Compound	Symmetry	System	Theory	Remark	Result	expt.
C10H6O6	No. 15	at p = 3 GPa	optB88-vdW	-	electron effective mass m* 2.41 m0	-
FeV	No. 129	-	r2SCAN	doubtful	mean atomic volume 12.4 Å³ per atom	FeV (Pm-3m): volume 12.32 Å³/atom (diffraction)
SrCd5Bi4	P-3m1	+1% uniaxial strain along [11-20]	SOGGA	-	density of electronic states g(E) within roughly 0.2 eV on either side of the Fermi level 0.274 states/eV per atom	-
MnFePtCo	Imm2	-3.6% uniaxial strain along [100]	HSE06	doubtful: it relaxed to a cell whose proportions differ from the given one's by over 8%	mean atomic volume 14.0 Å³ per atom	-
UBi2O6	P-3m1	+1% biaxial strain in the (0001) plane	r2SCAN	-	mean atomic volume 14.0 Å³ per atom	-
AuNiZrSi2	No. 119	-	r2SCAN+rVV10	-	mean atomic volume 15.1 Å³ per atom	-
In5BP4Sb2	No. 6	-	HSE06	-	calculated energy gap 0.53 eV	-
Sn3S4Te2	P3m1	-	rev-vdW-DF2	-	mean atomic volume 25.4 Å³ per atom	-
MnMoV3Ti3	No. 148	-	MACE-MPA-0 (machine-learned potential)	-	lowest zone-centre optic mode frequency (negative when imaginary) 99.95 cm⁻¹	-
Al3Fe5	No. 65	-	HSE06	doubtful: the cells may be in different spin or electronic states, so their differences needn't come from the stated change	density of electronic states g(E) within roughly 0.2 eV on either side of the Fermi level 0.296 states/eV per atom; spin polarisation near the Fermi level -20.02 %; largest on-site spin moment 2.916 μB	-
AuNi7Ag2Ca2	No. 6	-	PBEsol	-	density of electronic states g(E) within roughly 0.4 eV on either side of the Fermi level 1.046 states/eV per atom	-
HgSn2PbSe4	No. 65	-	PET-OMat-S (machine-learned potential)	-	mean atomic volume 27.5 Å³ per atom	-